DFT results

With LDA, we obtain for CsBiF6 (space group R-3, rhombohedral) (remark: without LO-TO splitting) a top zone-centre optical mode of 545 cm⁻¹.
With PET-OMat-S (machine-learned potential), we obtain for Ti6AlBSb (space group P-6, hexagonal) (remark: without LO-TO splitting) a top zone-centre optical mode of 548 cm⁻¹.
With PBE, we obtain for Al3SbAs2 (space group P3m1, trigonal) (-1.5% biaxial strain parallel to (0001)) (remark: without LO-TO splitting) a top zone-centre optical mode of 365 cm⁻¹.
With PBE, we obtain for WMoN2 (space group Pmm2) (+3% biaxial strain in the (001) plane) (remark: without LO-TO splitting) a top zone-centre optical mode of 558 cm⁻¹.
Calculations on AgCuAl (space group P3m1, trigonal) (pressure: 9 GPa) with r2SCAN (remark: without LO-TO splitting) yield a top zone-centre optical mode of 331 cm⁻¹.
With PBE, we obtain for β-MoSi2 (space group P6_422, hexagonal) (remark: without LO-TO splitting) a top zone-centre optical mode of 406 cm⁻¹. Experiment gives MoSi2 (I4/mmm) a highest zone-centre phonon of 440 cm⁻¹ (Raman scattering).
Calculations on Bi2FeAlO6 (space group P4/mmm, tetragonal) with PET-OMat-S (machine-learned potential) (remark: without LO-TO splitting) yield a top zone-centre optical mode of 716 cm⁻¹.
With PET-OMat-S (machine-learned potential), we obtain for IrO2 (space group Pa-3, cubic) (-1% biaxial strain parallel to (111)) (remark: without LO-TO splitting) a top zone-centre optical mode of 694 cm⁻¹. Experimentally, unstrained IrO2 (rutile, P42/mnm) has a highest zone-centre phonon of 752 cm⁻¹ (A1g, highest of Raman-active modes only, Raman scattering).